formula, space group, system, observed, functional, remark, result
spinel CdAl2O4, -, -, -, HSE06, -, computed band gap 4.48 eV
FeTi2S2Se2, C2/m, "(001) face, 10.5 Å film", -, PBEsol, doubtful, work function 4.82 eV
TiS2 (titanium sulfide), P-3m1, "neutral missing S atom, 27-atom cell", -, LDA, -, density of states within about 0.4 eV of the Fermi level 0.349 states/eV per atom
Co-Ag-Sn compound CoAg2Sn2, P-6m2, -, -, PET-OMat-S (machine-learned potential), without LO-TO splitting, highest zone-center phonon 204 cm⁻¹
FePSe3, R-3, "ultrathin sheet, 1 layer", -, LDA, doubtful, ionization energy 4.99 eV
ordered AlP0.5Sb0.5, R3m, -, -, r2SCAN+D3(BJ), -, volume 24.4 Å³ per atom
Ta2NbCN2, Amm2, "(010) face, 9.1 Å film", -, LDA, -, work function 4.72 eV
Heusler LiAg2Sn, Fm-3m, -, "volume = 17.90 Å³/atom (293 K, diffraction)", PET-OMat-S (machine-learned potential), -, volume 18.8 Å³ per atom
Ru2CuAl, Pmn21, -, -, PBEsol, -, lattice constant a 4.321 Å; lattice constant b 4.554 Å; lattice constant c 5.285 Å
In3GaSe3S, Cm, "ultrathin sheet, 2 layers", -, r2SCAN+D3(BJ), doubtful, ionization energy 5.89 eV
Ta2Nb4C3N3, P3m1, -, -, MACE-MPA-0 (machine-learned potential), -, bulk modulus 320 GPa
HfTiGe2Si2, F222, "(110) face, 6.5 Å film", -, PBE, -, mean distance to the nearest neighbour 2.509 Å; distance between the film's outermost nuclei 6.175 Å; shortest distance between two atoms 2.435 Å
ordered Mg0.75Zn0.25Se, Cm, -, -, PBEsol, -, volume 25.2 Å³ per atom
RbLaRu2O6 (rubidium lanthanum ruthenium oxide), P4/mmm, -, -, r2SCAN, doubtful, largest spin moment on one atom 1.429 μB
PbSnSTe, R3m, "(11-20) face, 4.4 Å film", -, PW91, -, electron affinity 3.51 eV
Si3Ge3N8, P-6, -, -, PET-OMat-S (machine-learned potential), -, formation energy -0.62 eV per atom
rutile TiO2, P42/mnm, "(001) face, 14.6 Å film", "TiO2 (rutile, P42/mnm): electron affinity = 4 eV (single crystal, vacuum-reduced n-type, derived using Au work function 4.9 eV, Au Schottky barrier height)", LDA, -, electron affinity 4.10 eV
Ge3As4, P-43m, "neutral missing Ge atom, 28-atom cell", -, PBE0@PBE, -, computed widest gap near the Fermi level 1.314 eV; computed gap between filled and empty levels 1.314 eV
BaZrO3, I4/mcm, -, BaZrO3 (Pm-3m): volume = 14.73 Å³/atom (diffraction), SevenNet-l3i5+D3(BJ) (machine-learned potential), -, volume 15.1 Å³ per atom
TiMoTe4 (titanium molybdenum telluride), P-6m2, "Bi dopant on a Te site (next to 3 Ti), 1 in 16", -, rev-vdW-DF2, -, lattice constant a 3.576 Å; lattice constant c 14.14 Å; mean distance from the doped site to its 3 nearest neighbours 3.026 Å; change in volume per atom 0.174 %
Hf3Mo2WN6 (hafnium molybdenum tungsten nitride), P3, -, -, MACE-MPA-0 (machine-learned potential), -, formation energy -0.86 eV per atom
V-Pt-Ni compound VPtNi, Imm2, -, -, r2SCAN, -, density of states within about 0.4 eV of the Fermi level 0.799 states/eV per atom
SnSSe, C2/m, "ultrathin sheet, 2 layers", -, PBE+D3(BJ), -, electron affinity 5.25 eV
HfTa2C3 (hafnium tantalum carbide), Cmcm, "(001) face, 6.7 Å film", -, PBEsol, -, surface energy 1.78 J/m²